DFT results

* trigonal Cs2MoI6 [P-3m1], cell parameters taken from Cs2UI6: HSE06 maximum atom-resolved spin moment 1.652 Bohr magnetons
* CdMnTe2 [Cm], -2% biaxial strain in the (001) plane: LDA maximum atom-resolved spin moment 4.611 Bohr magnetons
* KMnVF<sub>6</sub> [P312], -3% (0001) biaxial strain, out-of-plane dimension fixed: HSE06 maximum atom-resolved spin moment 4.640 Bohr magnetons, energy relative to the unstrained structure 13.15 meV/atom, average in-plane normal stress (+ tensile, − compressive) -4.039 GPa
* W2MoVTe8 [P3m1], -1.5% biaxial strain in the (0001) plane: HSE06 maximum atom-resolved spin moment 1.394 Bohr magnetons
* chromium(III) nitride [I4/mmm], +2% (110) biaxial strain, out-of-plane dimension fixed: HSE06 maximum atom-resolved spin moment 2.760 Bohr magnetons [expt.: unstrained CrN (NaCl type): ordered moment 2.4 μB (for Cr, low temperature, neutron diffraction)]
* Ba<sub>4</sub>TiRuO<sub>8</sub> [Cmmm], uniaxial [010] strain of -1.5%, laterally clamped: HSE06 maximum atom-resolved spin moment 1.473 Bohr magnetons
* Y5Mo2O12 [C2/m], +3% uniaxial strain along [100]: r2SCAN maximum atom-resolved spin moment 0.340 Bohr magnetons, energy relative to the unstrained structure 8.234 meV/atom, uniaxial normal stress (compression negative) 6.857 GPa
* nickel titanium trioxide [R-3]: r2SCAN maximum atom-resolved spin moment 1.651 Bohr magnetons, total energy with respect to the R32 configuration with 88% unlike-atom pairs -27.44 meV/atom [expt.: NiTiO3 (ilmenite, R-3): ordered moment 2.25 μB (for Ni)]
* C14H16Cu2N8S4 [P-1], at 1.5 GPa: PBEsol+SOC maximum atom-resolved spin moment 0.418 Bohr magnetons, largest orbital moment magnitude on any atom 0.021 Bohr magnetons
* manganese fluorotitanate [P-1], (010)-plane biaxial strain: -2%: BLYP maximum atom-resolved spin moment 4.502 Bohr magnetons
* MnAgIn2Te4 [I-42m], +3% biaxial strain in the (001) plane: HSEsol maximum atom-resolved spin moment 4.421 Bohr magnetons
* CuP<sub>2</sub>CrSe<sub>6</sub> [C2]: r2SCAN+rVV10 maximum atom-resolved spin moment 3.127 Bohr magnetons
* Pt<sub>4</sub>CoCu<sub>3</sub>O<sub>8</sub> [R-3m]: HSE06 maximum atom-resolved spin moment 0.482 Bohr magnetons
* Tl2MnF4 [I4/mmm], on the lattice of Cs2MnF4: LDA+U maximum atom-resolved spin moment 4.659 Bohr magnetons
* CoCr<sub>2</sub>SnO<sub>6</sub> [R3], lattice parameters set to MnCr<sub>2</sub>SnO<sub>6</sub> values: PBEsol maximum atom-resolved spin moment 2.813 Bohr magnetons
* BaLaFeSnO<sub>6</sub> [Pc], in the ferromagnetic phase: vdW-DF2 maximum atom-resolved spin moment 4.005 Bohr magnetons
* C<sub>10</sub>H<sub>22</sub>MnN<sub>4</sub>O<sub>16</sub>P<sub>4</sub> [P-1], 7.5 GPa: HSE06 maximum atom-resolved spin moment 4.362 Bohr magnetons
* CoNi<sub>3</sub>Al<sub>2</sub> [Pmmm], parallel spins: r2SCAN maximum atom-resolved spin moment 1.872 Bohr magnetons
* ZrV<sub>3</sub>O<sub>6</sub> [R-3], lattice parameters set to ZrNb<sub>3</sub>O<sub>6</sub> values: HSE06 maximum atom-resolved spin moment 1.878 Bohr magnetons
* trirutile copper(II) tantalate: r2SCAN maximum atom-resolved spin moment 0.692 Bohr magnetons
* CrPt5 [P4/mmm], +1% biaxial strain in the (001) plane, other dimensions held: LDA (remark: doubtful) maximum atom-resolved spin moment 0.004 Bohr magnetons
* La<sub>3</sub>CoAlS<sub>7</sub> [P6<sub>3</sub>], in the ferromagnetic phase: HSE06 maximum atom-resolved spin moment 2.557 Bohr magnetons
* manganic oxide [R-3], (0001)-plane biaxial strain: -3%: r2SCAN maximum atom-resolved spin moment 4.680 Bohr magnetons [expt.: unstrained Mn2O3 (Pbca): ordered moment 3.1 μB (for Mn, 2 K, neutron powder diffraction)]
* vanadium(IV) oxide(R), under +4.5% shear between [001] and [100]: HSE06 (remark: doubtful: the cells may be in different spin or electronic states, so their differences needn't come from the stated change) maximum atom-resolved spin moment 0.897 Bohr magnetons, energy relative to the unstrained structure -23.58 meV/atom
* Fe7InN2 [Fm-3m], +0.75% biaxial strain in the (001) plane: HISS maximum atom-resolved spin moment 3.081 Bohr magnetons
* Pb2FeTaO6 [Pmm2], +2% uniaxial strain along [001], other dimensions held: HSE06 (remark: not the ground state) maximum atom-resolved spin moment 4.210 Bohr magnetons [expt.: unstrained Pb2FeTaO6 (alloy, R3m): ordered moment 3.08 μB (for Fe, 10 K, neutron powder diffraction)]
* RbKMnF<sub>6</sub> [F-43m], AFM ↑↑↓↓: Hartree-Fock maximum atom-resolved spin moment 3.189 Bohr magnetons
* CuS<sub>2</sub>C<sub>2</sub>O<sub>6</sub>F<sub>6</sub> [P-1]: HSE06+D3(BJ) maximum atom-resolved spin moment 0.815 Bohr magnetons
* wolframite-type nickel(II) molybdate, 20 GPa: PBEsol+U maximum atom-resolved spin moment 1.674 Bohr magnetons [expt.: NiMoO4 (C2/m) at ambient pressure: ordered moment 1.62 μB (for Ni, 1.5 K, neutron powder diffraction)]
* titanous chloride, 2D slab, ε<sub>xx</sub> = +4%, other strain components zero, x ∥ shortest lattice vector: r2SCAN maximum atom-resolved spin moment 0.894 Bohr magnetons, energy relative to the unstrained structure 3.398 meV/atom, uniaxial stress as force per unit width (positive for tension) 0.898 N/m
* MgVBr<sub>6</sub> [R-3], (0001)-plane biaxial strain: -1.5%: HSEsol maximum atom-resolved spin moment 1.207 Bohr magnetons
* SrMnSb<sub>2</sub> [P4/nmm]: HSE06 maximum atom-resolved spin moment 4.446 Bohr magnetons [expt.: SrMnSb2 (orthorhombic Pnma): ordered moment 3.8 μB (for Mn, neutron diffraction)]